{"formula": "ordered In₀.₇₅Ga₀.₂₅Se", "sg": "R3m", "xc": "RS-DDH", "calculated band gap [eV]": 1.2}
{"formula": "Ca₄GeS₅", "sg": "I4", "xc": "vdW-DF-cx", "remark": "doubtful: it includes the strain energy of another functional's geometry", "formation energy [eV/atom]": -1.9}
{"formula": "Ga3AsSb2", "sg": "P3m1", "case": "on the lattice of Al3AsSb2", "xc": "rSCAN", "density of states within about 0.2 eV of the Fermi level [states/eV per atom]": 0.022}
{"formula": "TlPbI3", "sg": "R-3", "xc": "DFT-r2SCAN", "bulk modulus [GPa]": 15}
{"formula": "cesium hexafluoroaurate", "sg": "R3̄", "xc": "DFT-HSE06", "calculated smallest direct gap [eV]": 4.540}
{"formula": "RuCo₂GeSi₂", "sg": "P4mm", "xc": "HISS", "density of states within about 0.2 eV of the Fermi level [states/eV per atom]": 0.138, "spin polarisation near the Fermi level [%]": 10.00, "largest spin moment on one atom [μB]": 1.193}
{"formula": "Al₇P₃Bi₂Sb₂", "sg": "R3m", "xc": "HISS", "calculated band gap [eV]": 0.7}
{"formula": "ordered Mg₀.₅Cd₀.₅Se", "sg": "Cm", "xc": "DFT (LDA)", "formation energy [eV/atom]": -0.9}
{"formula": "SrMgCdN₂", "sg": "I4mm", "xc": "DFT-HSE06", "volume [Å³/atom]": 17}
{"formula": "Cd₂PtAg", "sg": "P4/mmm", "xc": "DFT-PBEsol", "lowest optical phonon at the zone centre (negative if imaginary) [cm⁻¹]": 69.29, "resistivity from phonons at 300 K (in the basal plane) [μΩ cm]": 6.045, "resistivity from phonons at 300 K (along c) [μΩ cm]": 4.113, "electron-phonon coupling constant λ": 0.202, "electrons' mean free path at 300 K [nm]": 25.34}
{"formula": "MoTaC₂", "sg": "P6₃/mmc", "case": "same cell size and shape as MoVC₂", "xc": "EV93", "density of states within about 0.2 eV of the Fermi level [states/eV per atom]": 0.451}
{"formula": "CsScSSe", "sg": "R3m", "xc": "MS-B86bl", "mean electron effective mass [m_e]": 0.70}
{"formula": "Mg₂GeZnO₄", "sg": "Pmm2", "xc": "RS-DDH", "calculated smallest direct gap [eV]": 3.892}
{"formula": "RuIrNi₂Al₄", "sg": "Pmm2", "xc": "MS2", "formation energy [eV/atom]": -0.8}
{"formula": "ZnAl₂SeTe₃", "sg": "P1", "xc": "r2SCAN+SOC", "calculated smallest direct gap [eV]": 1.961}
{"formula": "Al3P2As", "sg": "I-4m2", "case": "+1% biaxial strain in the (110) plane", "xc": "PET-OMat-S (machine-learned potential)", "mean lattice thermal conductivity at 300 K [W/(m K)]": 42.35, "lattice thermal conductivity across the c axis at 300 K [W/(m K)]": 48.20, "lattice thermal conductivity along the c axis at 300 K [W/(m K)]": 30.64, "mean lattice thermal conductivity at 300 K with a single isotope of each element [W/(m K)]": 42.35}
{"formula": "ordered CsCuTe₀.₂₅Se₀.₇₅", "sg": "Cm", "xc": "DFT-r2SCAN", "highest zone-centre vibration of the computed cell [cm⁻¹]": 323.8, "energy of mixing from CsCuSe and CsCuTe in the Cmcm structure [meV/atom]": 4.528}
{"formula": "Sr2Sn4TeS5", "sg": "C2", "xc": "revTPSS", "mean electron effective mass [m_e]": 0.48}
{"formula": "Cs₂NaTlF₆", "sg": "Fm3̄m", "xc": "vdW-DF-cx", "lowest optical phonon at the zone centre (negative if imaginary) [cm⁻¹]": 55.73}
{"formula": "Pt4ZrS5Se5", "sg": "P3m1", "xc": "DFT-r2SCAN", "calculated smallest direct gap [eV]": 0.851}
{"formula": "Cd₂ZnS₂Te", "sg": "I4̄m2", "xc": "DFT-HSE06", "formation energy [eV/atom]": -0.7}
{"formula": "TiSiO4", "sg": "I41/amd", "xc": "HSE06+BSE", "binding energy of the lowest direct exciton [eV]": 0.464, "energy of the lowest bright exciton [eV]": 4.044, "refractive index at 589 nm with excitons": 2.383}
{"formula": "ordered Hg₀.₅Zn₀.₅S", "sg": "Cm", "xc": "DFT-r2SCAN", "mean electron effective mass [m_e]": 0.11}
{"formula": "MAX-phase V₂GaC", "case": "+1.5% (0001) biaxial strain", "xc": "r2SCAN+SOC", "density of states within about 0.2 eV of the Fermi level [states/eV per atom]": 0.562, "energy relative to the unstrained cell [meV/atom]": 5.170, "mean in-plane stress, positive in tension [GPa]": 4.726}
{"formula": "Cs3RbAu2P2", "sg": "Pm", "xc": "DFT (LDA)", "volume [Å³/atom]": 31}
{"formula": "Sc2N", "sg": "P-3m1", "xc": "DFT-PBEsol", "calculated band gap [eV]": 0.0}
{"formula": "NiPdSn", "sg": "I4/mmm", "xc": "DFT-r2SCAN", "lowest optical phonon at the zone centre (negative if imaginary) [cm⁻¹]": 76.42}
{"formula": "ordered Sn₀.₈₇₅Ge₀.₁₂₅AsSe", "sg": "P2", "xc": "LDA (VWN)", "calculated smallest direct gap [eV]": 1.224}
{"formula": "ordered Na₀.₅Li₀.₅SnI₃", "sg": "R3", "xc": "DFT-PBEsol", "lowest optical phonon at the zone centre (negative if imaginary) [cm⁻¹]": 32.56, "mean electronic relative permittivity": 6.442, "long-wavelength refractive index (mean over directions)": 2.538}
{"formula": "chalcopyrite magnesium silicon nitride", "sg": "I4̄2d", "case": "pressure: 20 GPa", "xc": "PET-MAD-S 1.6+D3(BJ) (machine-learned potential)", "remark": "without LO-TO splitting", "highest zone-center phonon frequency [cm-1]": 982, "experiment": "MgSiN2 (wurtzite-derived orthorhombic, Pna21) at ambient pressure: highest zone-centre phonon = 1026 cm⁻¹ (powder, Raman)"}
{"formula": "Ga₂AlPAs₂", "sg": "P3m1", "case": "-0.75% (0001) biaxial strain", "xc": "RS-DDH", "calculated band gap [eV]": 1.7}
{"formula": "ordered Mg₀.₂₅Hg₀.₇₅Te", "sg": "P4̄3m", "xc": "MACE-MPA-0 (machine-learned potential)", "volume [Å³/atom]": 36}